| formula | symmetry | case | method | remark | result | measured |
|---|---|---|---|---|---|---|
| rhombohedral ordered CoGe0.25Si0.75 | R3 | uniaxially strained by -1% along [1-100] | GFN1-xTB (tight binding) | - | average volume per atom 11.6 Å3/atom | - |
| Ga4Al2P5As | Cm | -2% biaxial strain in the (001) plane | RPBE | - | electron effective mass 0.15 m_0 | - |
| orthorhombic Sc2InAl2N5 | Immm | - | LDA | doubtful: it includes the strain energy of another functional's geometry | E_f -1.66 eV atom⁻¹ | - |
| AgNaF2 | R-3m | - | PET-MAD-S 1.6 (machine-learned potential) | - | C44 4.98 GPa; Poisson's ratio (Voigt–Reuss–Hill average) 0.415; vL (polycrystal) 3.723 km/s; S-wave velocity of the polycrystalline material 1.420 km/s; Debye temperature ΘD from the average sound velocity 202.3 K | - |
| hexagonal TiMoN2 | P63/mmc | under biaxial strain of -1% in the (0001) plane | PET-OMat-S (machine-learned potential) | - | lowest zone-center optical phonon frequency (negative if imaginary) 123.7 cm-1 | - |
| monoclinic InGaAsBi | Cm | - | MACE-MPA-0 (machine-learned potential) | - | average volume per atom 31.3 Å3/atom | - |
| WO3 | Cmcm | -3% uniaxial strain along [100] | revPBE | - | elastic strain energy 6.069 meV/atom; uniaxial stress (tension positive) -4.457 GPa | - |
| L12 NiAu3 | - | - | PET-OMat-S (machine-learned potential) | - | B0 147 GPa | - |
| cubic Sc3LuN | Pm-3m | - | PBE | - | calculated energy gap 0.00 eV | - |
| zinc-blende GaAs | - | uniaxially strained by +3% along [110] | PBE | - | lowest zone-center optical phonon frequency (negative if imaginary) 245.2 cm-1 | - |
| BaAgCoF6 | Cc | - | PBE+U | - | unit cell dimension a 5.851 Å; unit-cell parameter b 10.19 Å; cell length c 10.56 Å; lattice angle β of the conventional cell 90.00 ° | - |
| hexagonal KCo2In9 | P6/mmm | - | optB88-vdW | - | average volume per atom 24.1 Å3/atom | volume 23.63 Å³/atom (293 K, diffraction) |
| cubic SrMn3Ni4O12 | Im-3 | - | PBE+U | - | unit cell dimension a 7.413 Å | - |
| trigonal Ti3Mo3Al2C4 | P-3m1 | - | r2SCAN | - | E_f -0.61 eV atom⁻¹ | - |
| cubic BaCd3Se4 | Pm-3m | - | PBE | - | E_f -0.70 eV atom⁻¹ | - |
| monoclinic In2Al8P5Sb5 | Cm | uniaxially strained by +4.5% along [010] | r2SCAN | - | calculated minimum direct band gap 0.892 eV | - |